HSE06 hybrid DFT run on BaPbTe2 (R-3m, No. 166) finished: calculated band gap = 2.23 eV
r2SCAN meta-GGA run on MgCdIn (F-43m, No. 216) finished: calculated band gap = 0.00 eV
HSE06 hybrid DFT run on Pb3ZnTe4 (C2/m, No. 12), on the lattice of Pb3CdTe4 finished: calculated band gap = 0.56 eV
LDA (VWN) run on ordered Hf0.5Ti0.5SeTe (P2/m, No. 10), +1% uniaxial strain along [010] finished: calculated band gap = 0.00 eV
DFT (PBEsol) run on Au2InPd2Sb (P-4m2) finished: calculated band gap = 0.00 eV
HSE06 hybrid DFT run on CaGeCl4 (C2/m) finished: calculated band gap = 3.88 eV
MS2 run on Cu2GeSe2Te (Imm2, No. 44) finished: calculated band gap = 0.00 eV
HSE06 hybrid DFT run on CaYAgTe3 (Cmcm, No. 63) finished: calculated band gap = 1.37 eV
revM11 run on AgCd2GaSe4 (I-42m) finished: calculated band gap = 5.62 eV [experiment: AgCd2GaSe4 (Pmn21): band gap = 1.7 eV (293 K, optical absorption edge)]
mBJ run on magnesium boron nitride (P4/mmm, No. 123) finished: calculated band gap = 1.16 eV
optPBE-vdW run on ordered Hf0.5Zr0.5SeTe (Cm, No. 8) finished: calculated band gap = 0.00 eV
r2SCAN meta-GGA run on Ba2RuInO6 (Fm-3m) (remark: not the ground state) finished: calculated band gap = 1.10 eV
r2SCAN meta-GGA run on Cu2ZnSiS2Se2 (Fmm2, No. 42), at 2 GPa finished: calculated band gap = 1.32 eV
HSE06 hybrid DFT run on KCuCl2 (I-42d, No. 122) finished: calculated band gap = 3.00 eV
B3PW91 run on Sc2GaAlN4 (P2/m), +2% uniaxial strain along [100] (remark: doubtful: the step to a band edge, which was taken from another method's bands, may not hold here) finished: calculated band gap = 2.69 eV
r2SCAN meta-GGA run on CuSbTe (Pnma) finished: calculated band gap = 0.00 eV
DFT (PBEsol) run on EuNiGe3 (I4mm, No. 107) finished: calculated band gap = 0.00 eV [experiment: band gap = 0 eV (metallic, no gap)]
HSE06 hybrid DFT run on Ga2AsN (Pmc21, No. 26) finished: calculated band gap = 0.00 eV
DD-PBE0 run on Cd3SbBr3 (Pm) finished: calculated band gap = 1.75 eV
HSEsol run on Heusler TiNi2Ga (Fm-3m, No. 225) finished: calculated band gap = 0.00 eV
HSE06 hybrid DFT run on ZrNbSe4 (I-4m2, No. 119), -1.5% uniaxial strain along [001] finished: calculated band gap = 0.00 eV
optB88-vdW run on Ti3Te2Se (R32) finished: calculated band gap = 0.00 eV
HSE06 hybrid DFT run on baddeleyite-type titanium dioxide (P21/c, No. 14), +3% shear strain between [100] and [010] finished: calculated band gap = 3.85 eV [experiment: unstrained TiO2 (anatase, I41/amd): band gap = 3.2 eV (bulk value)]
HSE06 hybrid DFT run on ordered CoPSe0.75S0.25 (R3, No. 146) finished: calculated band gap = 1.76 eV
RS-DDH run on Mg4SiGeO8 (F-43m) finished: calculated band gap = 7.41 eV
DSH run on ordered K0.5Na1.5Te (P-4m2, No. 115), on the lattice of KNa3Se2 finished: calculated band gap = 4.19 eV
B1WC run on Tl3In2P3S3 (Pmm2, No. 25) finished: calculated band gap = 0.97 eV
r2SCAN meta-GGA run on Sr2SbH (P4/nmm, No. 129), on the lattice of Ca2SbH finished: calculated band gap = 1.13 eV
GW (G0W0 from r2SCAN) run on ordered SbSI0.75Cl0.25 (Cm, No. 8), on the lattice of Sb4Se4I3Cl finished: calculated band gap = 1.75 eV
HISS+SOC run on TaNbAgNi (P4mm, No. 99) finished: calculated band gap = 0.00 eV
HSE06 hybrid DFT run on HfTiRuN3 (I4mm) finished: calculated band gap = 0.00 eV
MGGAC run on NaAg4Br5 (I4/mmm), +1.6% biaxial strain in the (001) plane finished: calculated band gap = 2.00 eV